First-principles data

| crystal | symmetry | case | functional | result | expt. |
|---|---|---|---|---|---|
| NbNiV2Si4 | Pmm2 | - | DFT (PBEsol) | theoretical density 5.780 g/cm3; mean NN distance 2.437 Å; unit-cell parameter a 3.311 Å; cell parameter along the b axis 7.277 Å; c lattice constant 4.362 Å; Ni-site bond length averaged over the 12 nearest neighbours 2.633 Å | - |
| HfSiO₄ | #5 | - | DFT (PBE) | theoretical density 3.213 g/cm3; mean NN distance 1.706 Å; unit-cell parameter a 5.840 Å; cell parameter along the b axis 10.12 Å; c lattice constant 9.468 Å; ∠(a, c) of the conventional cell 90.00 ° | HfSiO4 (hafnon, zircon type, I41/amd): density 7 g/cm³ |
| Mg₃P₂ | #224 | - | DFT (r2SCAN) | theoretical density 2.082 g/cm3; mean NN distance 2.595 Å; unit-cell parameter a 5.992 Å; Mg-site bond length averaged over the 4 nearest neighbours 2.595 Å | a = 5.92 Å (diffraction); Mg3P2 (cubic, anti-Mn2O3 type, Ia-3): density 2.06 g/cm³ |
| hcp Hf | P63/mmc | - | DFT (PBEsol) | theoretical density 13.69 g/cm3; mean NN distance 3.096 Å; unit-cell parameter a 3.162 Å; c lattice constant 5.001 Å; Hf-site bond length averaged over the 12 nearest neighbours 3.129 Å | density 13.17 g/cm³, a = 3.2, c = 5.08 Å (hcp) |
| CsCl-type RhIn | #221 | - | DFT (PBE) | theoretical density 10.65 g/cm3; mean NN distance 2.804 Å; unit-cell parameter a 3.238 Å; In-site bond length averaged over the 8 nearest neighbours 2.804 Å | a = 3.196 Å (diffraction) |
| BiSb2Se3 | P3m1 | - | PBE+D3(BJ) | theoretical density 6.907 g/cm3; mean NN distance 2.881 Å; unit-cell parameter a 4.134 Å; c lattice constant 22.40 Å; average distance from the Se site to its first coordination shell 3.018 Å | - |
| Ba₂ZrNbO₆ | #123 | relaxed from P4mm | DFT (PBE) | theoretical density 6.329 g/cm3; mean NN distance 2.243 Å; unit-cell parameter a 4.172 Å; c lattice constant 8.362 Å; minimum Nb–neighbor distance d_min 2.041 Å | - |
| BiScO3 | I4/mcm | - | DFT (r2SCAN) | theoretical density 7.720 g/cm3; mean NN distance 2.139 Å; unit-cell parameter a 5.663 Å; c lattice constant 8.099 Å; Sc-site bond length averaged over the 6 nearest neighbours 2.073 Å | - |
| AlBP2 | P3m1 | - | DFT (r2SCAN) | theoretical density 2.595 g/cm3; mean NN distance 2.088 Å; unit-cell parameter a 3.508 Å; c lattice constant 5.988 Å; Al-site bond length averaged over the 4 nearest neighbours 2.288 Å | - |
| Cu2InSb | P4/mmm | - | DFT (PBEsol) | theoretical density 8.494 g/cm3; mean NN distance 2.877 Å; unit-cell parameter a 4.333 Å; c lattice constant 3.786 Å; Cu-site bond length averaged over the 12 nearest neighbours 2.940 Å | - |
| LiCO2 | P21/c | - | DFT (r2SCAN) | theoretical density 2.289 g/cm3; mean NN distance 1.444 Å; unit-cell parameter a 3.186 Å; cell parameter along the b axis 4.793 Å; c lattice constant 9.718 Å; ∠(a, c) of the conventional cell 95.15 ° | a = 3.4 Å (diffraction, on the paper's own axes) |
| CuCo₃ | #166 | - | DFT (PBE) | theoretical density 8.957 g/cm3; mean NN distance 2.473 Å; unit-cell parameter a 2.496 Å; c lattice constant 24.78 Å; Co-site bond length averaged over the 12 nearest neighbours 2.498 Å | - |
| Li6NCl3 | I4/m | - | DFT (PBE) | theoretical density 1.703 g/cm3; mean NN distance 2.086 Å; unit-cell parameter a 6.111 Å; c lattice constant 8.459 Å; average distance from the Cl site to its first coordination shell 2.568 Å | - |
| AgAu₃S₂ | #12 | - | DFT (PBE) | theoretical density 9.095 g/cm3; mean NN distance 2.399 Å; unit-cell parameter a 16.93 Å; cell parameter along the b axis 4.513 Å; c lattice constant 7.846 Å; ∠(a, c) of the conventional cell 111.6 ° | - |
| SbAlN2 | Cm | - | DFT (PBEsol) | theoretical density 4.891 g/cm3; mean NN distance 1.915 Å; unit-cell parameter a 14.75 Å; cell parameter along the b axis 3.199 Å; c lattice constant 7.864 Å; ∠(a, c) of the conventional cell 104.0 ° | - |
| In₂GaAlN₄ | #40 | - | DFT (PBE) | theoretical density 5.888 g/cm3; mean NN distance 1.974 Å; unit-cell parameter a 6.752 Å; cell parameter along the b axis 6.767 Å; c lattice constant 9.439 Å | - |